{"compound": "Al2Ag8P", "space_group": "C2/m", "method": "r²SCAN", "volume [Å^3/atom]": 17.7}
{"compound": "WSn2", "space_group": "Fddd", "system": "on the lattice of CrSn2", "method": "r²SCAN", "average nearest-neighbor distance [angstrom]": 2.735, "avg. NN distance at the W site (10 neighbors) [angstrom]": 2.771}
{"compound": "ordered Sn0.5Si2.5C", "space_group": "Pmm2", "method": "HSE06", "remark": "doubtful: it includes the strain energy of another functional's geometry", "heat of formation [eV per atom]": 0.57}
{"compound": "N2O", "space_group": "Pnma", "system": "[001], [100] shear strain component = +2.25%", "method": "rev-vdW-DF2", "remark": "doubtful", "orientationally averaged effective hole mass (harmonic average) [mₑ]": 7.544}
{"compound": "C3H5N9", "space_group": "P-1", "system": "external pressure of 1.5 GPa", "method": "r²SCAN+D3(BJ)-ATM", "electron band mass [mₑ]": 1.98}
{"compound": "B2 InRh", "system": "+1.5% strain applied along the [111] axis", "method": "MS-B86bl", "volume [Å^3/atom]": 16.6, "lab value": "unstrained InRh (Pm-3m): volume = 16.32 Å³/atom (diffraction)"}
{"compound": "Rh2CrS4", "space_group": "Fd-3m", "method": "MS2", "density of states within about 0.4 eV of the Fermi energy [states/eV per atom]": 0.596, "maximum local spin moment [μB]": 3.106}
{"compound": "SrCaPd2Sn4Si2", "space_group": "C2", "method": "rev-vdW-DF2", "density of states within about 0.2 eV of the Fermi energy [states/eV per atom]": 0.373}
{"compound": "Ca2MgTe3", "space_group": "Immm", "method": "PET-OMAD-S (machine-learned potential)", "Hill-averaged shear modulus G_H [GPa]": 26.99, "Hill Young's modulus E_H [GPa]": 66.66, "ν_H": 0.235, "longitudinal sound velocity v_l (polycrystalline) [km s⁻¹]": 4.112, "transverse acoustic velocity v_T in polycrystalline form [km s⁻¹]": 2.420, "Debye characteristic temperature from elastic data [K]": 259.1}
{"compound": "ordered SrS0.25Se0.75", "space_group": "Cmmm", "method": "GGA-PBEsol", "heat of formation [eV per atom]": -2.09}
{"compound": "ordered In0.5Ga0.5S0.5Se0.5", "space_group": "Pmn21", "method": "r²SCAN", "first-shell S bond distance (max.) [angstrom]": 2.550}
{"compound": "ordered Sr5N2Se0.5S1.5", "space_group": "P1", "system": "ε_biax = -2% in the (010) plane", "method": "r²SCAN+D3(BJ)", "orientationally averaged effective hole mass (harmonic average) [mₑ]": 1.751, "strain energy E_s [meV atom⁻¹]": 6.950, "mean in-plane stress (negative in compression) [GPa]": -2.270}
{"compound": "InZn4Cu5", "space_group": "P4/mmm", "system": "+0.8% strain applied along the [110] axis", "method": "r²SCAN+SOC", "density of states within about 0.2 eV of the Fermi energy [states/eV per atom]": 0.223}
{"compound": "WVO4", "space_group": "Pmn21", "method": "GGA-PBEsol", "bulk modulus [GPa]": 103}
{"compound": "AuIF6", "space_group": "R-3", "method": "HSE06", "calculated lowest direct bandgap [eV]": 2.735, "orientationally averaged effective hole mass (harmonic average) [mₑ]": 0.475}
{"compound": "Mn2O3", "space_group": "R-3", "method": "GGA-PBEsol", "net magnetic moment μ [μ_B/atom]": 0.00}
{"compound": "Mg2Cu3Si-type Co3Mn2Ge", "system": "ε_biax = -1% in the (11-20) plane", "method": "GGA-PBEsol", "net magnetic moment μ [μ_B/atom]": 1.62}
{"compound": "tetragonal CsO2", "space_group": "I4/mmm", "system": "ε_biax = +1.2% in the (001) plane", "method": "GGA-PBEsol", "average electron speed at the Fermi level [10⁵ m/s]": 1.000, "strain energy E_s [meV atom⁻¹]": 0.591, "mean in-plane stress (negative in compression) [GPa]": 0.625}
{"compound": "WUB4", "space_group": "Cmmm", "system": "ε_biax = +3% in the (001) plane, all other strains zero", "method": "HSE06", "density of states within about 0.4 eV of the Fermi energy [states/eV per atom]": 0.274, "spin polarization near the Fermi level [%]": -8.22}
{"compound": "HfSTe", "space_group": "P21/m", "method": "r²SCAN", "remark": "doubtful: the gap is so narrow that the bands may be crossed or inverted", "calculated lowest direct bandgap [eV]": 0.444}
{"compound": "C4H16B5NO11", "space_group": "P1", "system": "ε_biax = +1.5% in the (001) plane, all other strains zero", "method": "PBEsol+D3", "electron band mass [mₑ]": 0.73}
{"compound": "PtTaSi", "space_group": "Pnma", "method": "r²SCAN", "heat of formation [eV per atom]": -0.75}
{"compound": "ordered Ba0.5Sr0.5O2", "space_group": "C2/m", "method": "GGA-PBEsol", "remark": "doubtful", "c-axis lattice parameter [angstrom]": 5.516, "minimum distance from Ba to its nearest neighbors [angstrom]": 2.637, "first-shell Ba bond distance (max.) [angstrom]": 2.906}
{"compound": "Sn3Te4", "space_group": "P21/c", "method": "r²SCAN+rVV10", "density of states within about 0.4 eV of the Fermi energy [states/eV per atom]": 0.448}